Simulation summary

With PBE, we obtain for Ca2TiSnO6 (space group Amm2) a V/N of 13 Å3/atom.
Calculations on Pb2TiSnO6 (space group P4/mmm) with r²SCAN yield a V/N of 13 Å3/atom.
Calculations on MoSbBr (space group P-6m2) (at p = 2 GPa) with PBE+D3(BJ) yield a V/N of 21 Å3/atom.
Calculations on Fe5Co (space group P-3m1) with PBE yield a V/N of 11 Å3/atom.
With rigid-ion Morse (force field), we obtain for MgZnTi2O6 (space group R3) a V/N of 10 Å3/atom.
Calculations on anatase TiO2 (+1.5% equibiaxial strain in (001)) with rigid-ion Morse (force field) yield a V/N of 12 Å3/atom. Experiment gives unstrained TiO2 (I41/amd) a volume of 11.37 Å³/atom (298 K, diffraction).
Calculations on Na2TaNbO6 (space group P4/mmm) (+1.2% strain applied along the [110] axis) with LDA yield a V/N of 12 Å3/atom.
Calculations on PdAuSn8 (space group C222) (at p = 2 GPa) with PBE yield a V/N of 25 Å3/atom.
Calculations on Zn2Sb (space group P4/nmm) with PBEsol yield a V/N of 19 Å3/atom.
Calculations on CuZnTe2 (space group Pmc21) with PBEsol yield a V/N of 27 Å3/atom.
With PBE, we obtain for LaTaP2Cl2 (space group R-3m) (at p = 6 GPa) a V/N of 21 Å3/atom.
Calculations on NbN (space group Fm-3m) with LDA yield a V/N of 10 Å3/atom. As measured, it has a volume of 10.57 Å³/atom (diffraction).
With GFN1-xTB (tight binding), we obtain for bct Sn (space group I4/mmm) (-2.4% equibiaxial strain in (110)) (remark: doubtful: it relaxed to a cell whose proportions differ from the given one's by over 8%) a V/N of 20 Å3/atom. Measurements on unstrained Sn (I4/mmm) find a volume of 29.51 Å³/atom (diffraction).
Calculations on Cd4S3Se (space group Pmm2) with Stillinger-Weber (force field) yield a V/N of 26 Å3/atom.
With PET-OMat-S (machine-learned potential), we obtain for Co3NiSi4 (space group R3) (+3% biaxial strain in the (0001) plane) a V/N of 11 Å3/atom.
With PET-OMat-S (machine-learned potential), we obtain for Ru9Rh (space group P-6m2) a V/N of 14 Å3/atom.
Calculations on Cd2SeTe (space group P3m1) with bond-order (force field) yield a V/N of 31 Å3/atom.
With PET-OMat-S (machine-learned potential), we obtain for cubic antiperovskite Ba3NAs (+0.5% strain applied along the [111] axis) a V/N of 33 Å3/atom.
Calculations on Ga6P5As (space group P-4m2) with LDA yield a V/N of 20 Å3/atom.
Calculations on Na3CaLuSe4 (space group P-43m) with SevenNet-l3i5 (machine-learned potential) yield a V/N of 31 Å3/atom.
Calculations on AsF5 (space group I4/m) with CHGNet 0.3.0+D3(BJ) (machine-learned potential) yield a V/N of 14 Å3/atom. As measured, AsF5 (P63/mmc) has a volume of 15.42 Å³/atom (diffraction).
Calculations on GeSiO4 (space group I-4) with PBE yield a V/N of 16 Å3/atom.
With GFN1-xTB (tight binding), we obtain for Co3PdSi4 (space group R3) (+0.5% strain applied along the [0001] axis) a V/N of 12 Å3/atom.
Calculations on Sc2GaAlO6 (space group P-6m2) with MACE-MPA-0 (machine-learned potential) yield a V/N of 11 Å3/atom.
Calculations on Ga2CO (space group P3m1) (-1% strain applied along the [11-20] axis) with PBEsol yield a V/N of 12 Å3/atom.
Calculations on wurtzite CdTe (+2% equibiaxial strain in (11-20)) with SevenNet-l3i5+D3(BJ) (machine-learned potential) yield a V/N of 35 Å3/atom. Experimentally, unstrained CdTe (F-43m) has a volume of 34.01 Å³/atom (diffraction).
With rSCAN, we obtain for LiScF4 (space group R-3m) a V/N of 11 Å3/atom.
Calculations on RhCo2Ni (space group P4/mmm) with PBEsol yield a V/N of 11 Å3/atom.
Calculations on bcc Au with PBEsol yield a V/N of 17 Å3/atom. In the lab, Au (Fm-3m) shows a volume of 16.88 Å³/atom (293 K, diffraction).
Calculations on YPt2Si2 (space group P4/nmm) with PBEsol yield a V/N of 17 Å3/atom.
With PBEsol, we obtain for GeSnSSe (space group R3m) (at p = 4 GPa) a V/N of 21 Å3/atom.
With PBE+D3(BJ), we obtain for Ga4SeS3 (space group P3m1) a V/N of 22 Å3/atom.